Calculated properties

With SOGGA11, we obtain for hexagonal lithium strontium silver phosphide LiSr2AgP2 (space group P-6m2) (on the lattice of LiBa2AgP2) a VRH shear modulus G of 24.32 GPa, a Hill Young's modulus E_H of 56.95 GPa, a second-order elastic constant C11 of 77.33 GPa, a second-order elastic constant C12 of 23.65 GPa, a second-order elastic constant C13 of 5.50 GPa and a second-order elastic constant C33 of 48.28 GPa.
With TPSS, we obtain for orthorhombic tantalum oxide Ta2O5 (space group Cmmm) (started as Cmmm) an E_form of -2.82 eV per atom. Measurements on Ta2O5 (phase not stated) find a formation enthalpy of -3.029 eV/atom (298 K).
Calculations on monoclinic ordered Rb0.5Li0.5HBrCl (space group C2) (+1.2% uniaxial strain along [010]) with HSE06 yield a unit-cell edge length a of 10.51 Å, a unit cell dimension b of 8.391 Å, a c of 5.890 Å, a D_calc of 2.487 g cm⁻³, a ⟨d_NN⟩ of 1.932 Å and a shortest Li nearest-neighbour distance of 2.485 Å.
With r2SCAN, we obtain for tetragonal vanadium gallium carbide V6Ga2C (space group I4/mmm) (+1.5% biaxial strain in the (100) plane) (remark: doubtful: the cells may differ in a second way, such as a distortion that only some of them made, so their differences needn't come from the stated change) a mean density of states in a window of roughly ±0.2 eV centred on E_F of 0.628 states/eV per atom, an E_strained − E_unstrained of -1.957 meV/atom and an average in-plane normal stress (+ tensile, − compressive) of 0.860 GPa.
Calculations on Pd6Ga (space group R-3) with r2SCAN yield a D_calc of 11.25 g cm⁻³, a ⟨d_NN⟩ of 2.539 Å, a unit-cell edge length a of 11.43 Å, a c of 2.773 Å and an avg. NN distance at the Ga site (8 neighbors) of 2.597 Å.
Calculations on monoclinic BiSb3S2Se2Te2 (space group Pm) (-2.4% uniaxial strain along [100]) with r2SCAN+D3(BJ) yield an E_strained − E_unstrained of 3.348 meV/atom and a tension-positive uniaxial stress of -1.508 GPa.
With PET-OMat-S (machine-learned potential), we obtain for rhombohedral calcium titanium chloride CaTiCl6 (space group R-3) a mean atomic volume of 26.7 Å^3/atom.
With HSE06, we obtain for HfTaS2Te2 (space group P3m1) a calculated E_gap of 0.00 eV.
With MACE-MPA-0+D3(BJ) (machine-learned potential), we obtain for tetragonal Rb2SCl4 (space group I4/mmm) a second-order elastic constant C44 of 6.82 GPa, an isotropic Poisson ratio (VRH) of 0.255, a v_L (polycrystal) of 3.264 km/s, an isotropic aggregate V_S of 1.873 km/s and a Debye temperature (elastic) of 193.0 K.
Calculations on tetragonal Au-Zn compound Au5Zn3 (space group P4/mmm) (+1% biaxial strain in the (001) plane) with LDA yield a mean density of states in a window of roughly ±0.2 eV centred on E_F of 0.231 states/eV per atom.
Calculations on orthorhombic scandium iron germanide Sc2Fe2Ge3 (space group Cmcm) with r2SCAN+rVV10 yield a mean density of states in a window of roughly ±0.4 eV centred on E_F of 0.553 states/eV per atom, a spin polarization near the Fermi level of -29.34 % and a largest on-site spin moment of 2.656 μB.
With SevenNet-l3i5 (machine-learned potential), we obtain for Al4Zr3C6 (space group R-3m) an E_form of -0.48 eV per atom.
Calculations on tetragonal Co-Cu-Ni compound CoCu2Ni2 (space group I4mm) with PET-OMat-S (machine-learned potential) (remark: without LO-TO splitting) yield a maximum zone-center phonon frequency (no LO-TO splitting) of 278 1/cm.
Calculations on Ti5ZnTl2 (space group I4/mmm) with WC yield a mean density of states in a window of roughly ±0.2 eV centred on E_F of 1.102 states/eV per atom.
Calculations on ZnSiO3 (space group Cmcm) with vdW-DF yield a CBM effective mass of 0.28 m0.
With r2SCAN, we obtain for monoclinic lithium yttrium ruthenium oxide LiY2RuO6 (space group C2/m) (remark: doubtful: it includes the strain energy of another functional's geometry) an E_form of -2.72 eV per atom.
Calculations on Li3TaO4 (space group I-43m) with PET-OMAD-S (machine-learned potential) yield a mean atomic volume of 9.2 Å^3/atom. In the lab, Li3TaO4 (C2/c) shows a volume of 9.43 Å³/atom (293 K, diffraction).
With MGGAC, we obtain for monoclinic Zn3Cd3S4Se2 (space group C2/m) a calculated E_gap of 0.92 eV.
With OFR2, we obtain for rhombohedral scandium hafnium phosphide Sc8HfP6 (space group R-3) (at 1.5 GPa) a mean density of states in a window of roughly ±0.4 eV centred on E_F of 0.467 states/eV per atom.
Calculations on cubic perovskite BaSiO3 (space group Pm-3m) with WC (remark: doubtful) yield a directionally averaged hole effective mass (harmonic mean) of 0.880 m0.
Calculations on monoclinic Al3Ga3P2Sb4 (space group Cm) with r2SCAN yield a mean atomic volume of 26.0 Å^3/atom.
With r2SCAN, we obtain for Hf2TiPd2Ni2P4 (space group Pm) (at 8 GPa) a mean density of states in a window of roughly ±0.4 eV centred on E_F of 0.277 states/eV per atom.
With PET-OMat-S+D3(BJ) (machine-learned potential), we obtain for antiperovskite InTi3N (+2.4% biaxial strain in the (111) plane) a mean atomic volume of 14.6 Å^3/atom.
With mTASK, we obtain for monoclinic In2MgSe2S2 (space group C2) a directionally averaged hole effective mass (harmonic mean) of 0.701 m0.